Calculations on Na₃Mn₂O₄ (space group Fddd) with r²SCAN yield a largest single-site spin moment (m_max) of 4.080 μB.
Calculations on MnSbSe₂I (space group C2/m) (spins ferromagnetic) with GGA-PBEsol yield a largest single-site spin moment (m_max) of 4.248 μB.
With HSEsol, we obtain for a two-dimensional structure of MnFeSSe (-2.4% uniaxial strain in its plane, at right angles to a shortest lattice vector) (remark: doubtful) a largest single-site spin moment (m_max) of 3.814 μB.
Calculations on CuCrHfSe₄ (space group P2/m) (-2% uniaxial strain along [001]) with GGA-PBEsol yield a largest single-site spin moment (m_max) of 2.815 μB, an energy relative to the unstrained structure of 2.120 meV atom⁻¹ and a σ (uniaxial, tension positive) of -1.718 GPa.
With r²SCAN, we obtain for KNa₂Ni₂F₇ (space group I4/mmm) a largest single-site spin moment (m_max) of 1.720 μB.
Calculations on Mg₃MnO₄ (space group C2/m) (+1.5% uniaxial strain along [001]) with r²SCAN yield a largest single-site spin moment (m_max) of 4.174 μB.
Calculations on CaV4Sb12 (space group Im-3) with GGA-PBE yield a largest single-site spin moment (m_max) of 1.810 μB.
Calculations on Bi2FeAlO6 (space group Pmm2) (+2% biaxial strain in the (001) plane) with HSE (remark: not the ground state) yield a largest single-site spin moment (m_max) of 4.154 μB.
Calculations on Li₂MgFeF₇ (space group Ima2) with PBE+U yield a largest single-site spin moment (m_max) of 4.440 μB.
Calculations on MnCo₆Pt (space group P4/mmm) (+1.5% biaxial strain in the (100) plane) with PBE+rVV10L yield a largest single-site spin moment (m_max) of 2.225 μB.
With HSE, we obtain for Ti3VO8 (space group P63mc) a largest single-site spin moment (m_max) of 0.785 μB.
Calculations on antiperovskite Fe₃RhN (space group Pm3̄m) with HSEsol yield a largest single-site spin moment (m_max) of 3.117 μB.
With r²SCAN, we obtain for ZrVO₄ (space group Pmc2₁) (spins ferromagnetic) a largest single-site spin moment (m_max) of 0.742 μB.
Calculations on LiNbO3-type TiFeO₃ (-0.5% biaxial strain in the (0001) plane) with GGA-PBE yield a largest single-site spin moment (m_max) of 3.415 μB, an energy relative to the unstrained structure of 0.517 meV atom⁻¹ and an avg. in-plane stress (+ = tension) of -1.383 GPa. As measured, unstrained TiFeO3 (R-3) has an ordered moment of 4 μB (for Fe, approximate, neutron diffraction).
With GGA-PBEsol, we obtain for TaVO₄ (space group Pmn2₁) (remark: doubtful) a largest single-site spin moment (m_max) of 1.329 μB.
With GGA-PBEsol, we obtain for Ir2CoAl3 (space group C2/m) (+2.4% uniaxial strain along [010], other dimensions held) a largest single-site spin moment (m_max) of 0.170 μB, an energy relative to the unstrained structure of 8.372 meV atom⁻¹ and a σ (uniaxial, tension positive) of 8.566 GPa.
With LDA+U, we obtain for CrFeO3 (space group R3c) a largest single-site spin moment (m_max) of 4.099 μB.
With GGA-PBEsol, we obtain for VNbO₄ (space group Cmmm) (on the lattice of TaNbO4) (remark: doubtful) a largest single-site spin moment (m_max) of 1.167 μB.
Calculations on Suzuki-type Na₆MnCl₈ with GGA-PBEsol yield a largest single-site spin moment (m_max) of 4.337 μB.
Calculations on PbMnSe₂ (space group I4₁/amd) (on the lattice of CaMnSe2) with HSE yield a largest single-site spin moment (m_max) of 4.462 μB.
Calculations on K₂Fe₃O₄ (space group C2/c) with r²SCAN yield a largest single-site spin moment (m_max) of 3.540 μB.
Calculations on La₂NiSnO₆ (space group Fm3̄m) (at 10 GPa) with GGA-PBE yield a largest single-site spin moment (m_max) of 1.523 μB.
With GGA-PBE, we obtain for inverse Heusler Ti₂CoSi (-2% biaxial strain in the (001) plane) a largest single-site spin moment (m_max) of 1.157 μB, an energy relative to the unstrained structure of 8.925 meV atom⁻¹ and an avg. in-plane stress (+ = tension) of -4.623 GPa.
With GGA-PBE, we obtain for Pd2Ni3 (space group C2/m) (spins alternating (010) planes) a largest single-site spin moment (m_max) of 0.426 μB and a ΔE relative to the ferromagnetic (FM) start of 79.23 meV per Ni atom.
With PBE+U, we obtain for Gd₃Si₂S₈Br (space group C2/c) a largest single-site spin moment (m_max) of 6.870 μB.
With PBE+U, we obtain for NaCdNiF₆ (space group P3̄1c) a largest single-site spin moment (m_max) of 2.330 μB.
With PBE+U, we obtain for MnCl2 (space group R-3m) (on the lattice of CoCl2) a largest single-site spin moment (m_max) of 4.648 μB.
Calculations on grattarolaite (Fe₃PO₇) with LDA (remark: not the ground state) yield a largest single-site spin moment (m_max) of 4.152 μB. Experimentally, it has an ordered moment of 4.3 μB (rhombohedral, non-centrosymmetric, powder, for Fe).
Calculations on Pb2TiTaO6 (space group P4/mmm) (+1.6% uniaxial strain along [110], other dimensions held) with GGA-PBEsol (remark: doubtful) yield a largest single-site spin moment (m_max) of 0.000 μB.
With GGA-PBEsol, we obtain for Na₂Mn₂AsSb (space group P4mm) (-1.5% biaxial strain in the (001) plane) a largest single-site spin moment (m_max) of 3.387 μB, an energy relative to the unstrained structure of 2.397 meV atom⁻¹ and an avg. in-plane stress (+ = tension) of -1.184 GPa.
With LAK, we obtain for MnSe (space group R3̄m) a largest single-site spin moment (m_max) of 4.395 μB.
Calculations on La₂BiNiO₆ (space group P4/mmm) with GGA-PBEsol (remark: doubtful) yield a largest single-site spin moment (m_max) of 0.327 μB.